Compound; Symmetry; Case; Method; Remark; Result; experimental value
ScTaP2; P4/mmm; on the lattice of ScZrP2; DFT-PBEsol; -; "density of states N(E) averaged over approximately EF ± 0.2 eV 0.540 states/eV per atom; avg. Fermi velocity vF 6.373 10⁵ m/s; Drude ħω_p (rms average over x, y and z) 5.983 eV; ħω_p,ab 5.864 eV; bare c-axis plasma frequency ωp,c 6.214 eV; direction-averaged ρλ 9.503 10⁻¹⁶ Ω m²"; -
oP10-chromium tetraboride; -; -; DFT (r2SCAN); -; "density of states N(E) averaged over approximately EF ± 0.4 eV 0.108 states/eV per atom; GH 279.8 GPa; Young's modulus (Voigt–Reuss–Hill average) 633.1 GPa; max. Γ phonon freq. (computed cell) 953.1 cm⁻¹; ν (Hill average) 0.132; longitudinal sound speed in the polycrystalline material 12.35 km s⁻¹"; -
MgZn5Te6; P-31m; -; DFT-PBEsol; -; "density of states N(E) averaged over approximately EF ± 0.4 eV 0.330 states/eV per atom; GH 10.50 GPa; Young's modulus (Voigt–Reuss–Hill average) 29.78 GPa; max. Γ phonon freq. (computed cell) 216.5 cm⁻¹; ν (Hill average) 0.418; longitudinal sound speed in the polycrystalline material 3.356 km s⁻¹"; -
Zn4N2BrI; R-3m; -; hybrid DFT (HSE06); -; formation energy per atom 0.03 eV per atom; -
ZrNb3C2N2; Pmmm; -; DFT (r2SCAN); -; mean atomic volume 11.3 Å³/atom; -
In3Zn2Sn; P4/mmm; -; DFT (r2SCAN); -; density of states N(E) averaged over approximately EF ± 0.2 eV 0.415 states/eV per atom; -
ordered Hg0.2Zn0.8Te; R3m; +3% uniaxial strain along [1-100]; hybrid DFT (HSE06); -; lowest zone-center optical phonon frequency (negative if imaginary) 23.00 cm⁻¹; -
ordered Hg0.25Zn0.75Te; R3m; -; DFT (LDA); without LO-TO splitting; top zone-centre optical mode 200 cm⁻¹; -
Ga4PAsSb2; I-4; -; DFT-PBEsol; -; calculated band gap 0.46 eV; -
rock salt magnesium sulfide; -; -; WC; without LO-TO splitting; top zone-centre optical mode 243 cm⁻¹; highest zone-centre phonon = 240 cm⁻¹ (infrared spectroscopy)
Sc6Al2NO; Fm-3m; -; hybrid DFT (HSE06); -; formation energy per atom -1.35 eV per atom; -
Zr3PdPt2Zn3In3; Imm2; -; hybrid DFT (HSE06); -; mean atomic volume 17.9 Å³/atom; -